## orthorhombic Al2B4N5P (Amm2)
PBE+D3(BJ) results
atomic volume: 13 A^3/atom

## D019 SnV3 (P63/mmc), P = 2 GPa
LDA results
atomic volume: 14 A^3/atom
measured: SnV3 (P63/mmc) at ambient pressure: volume 15.99 Å³/atom (diffraction)

## cubic CdV2O6 (cadmium vanadium oxide) (Fm-3m)
PBE results
atomic volume: 12 A^3/atom
measured: CdV2O6 (C2/m): volume 12.01 Å³/atom (diffraction)

## PtS2, sheet
MS2 results
remark: without LO-TO splitting
maximum zone-center phonon frequency (no LO-TO splitting): 339 cm⁻¹

## tetragonal CuZn2InSe4 (copper zinc indium selenide) (I-42m), P = 0.5 GPa
PBE results
remark: without LO-TO splitting
maximum zone-center phonon frequency (no LO-TO splitting): 210 cm⁻¹

## monoclinic ordered W0.75Mo0.25Te2 (Pm), +3% (001) biaxial strain
PBE+D3(BJ) results
first-shell W bond distance (max.): 2.939 Å
strain component in the direction normal to (001): -2.907 %

## orthorhombic GeHf2O6 (C222)
PBE results
atomic volume: 22 A^3/atom

## orthorhombic PtNiAlAs (platinum nickel aluminum arsenide) (Pmn21), +1.5% (001) biaxial strain
PBE results
a-axis lattice constant: 3.758 Å
cell length b: 5.638 Å
lattice parameter c: 5.791 Å
mass density: 9.628 g/cm³
average nearest-neighbor distance: 2.454 Å
smallest first-neighbour distance of arsenic: 2.415 Å

## hexagonal Ca-Cd-Pb compound CaCdPb (P-62m), under uniaxial strain of +2% in the [1-100] direction
PBEsol results
DOS near EF (about ±0.2 eV): 0.204 states/eV per atom
energy difference ΔE with respect to the unstrained lattice: 1.656 meV atom⁻¹
stress along the uniaxial loading direction (positive for tension): 1.004 GPa

## rhombohedral LuAlO3 (lutetium aluminum oxide) (R-3c)
HSE06@PBE results
calculated minimum vertical band gap: 6.861 eV

## orthorhombic PbSn3SeS3 (Immm)
r2SCAN results
formation enthalpy: -0.5 eV per atom

## cubic V (Im-3m)
PET-OMAD-S (machine-learned potential) results
atomic volume: 13 A^3/atom
measured: volume 13.73 Å³/atom (diffraction)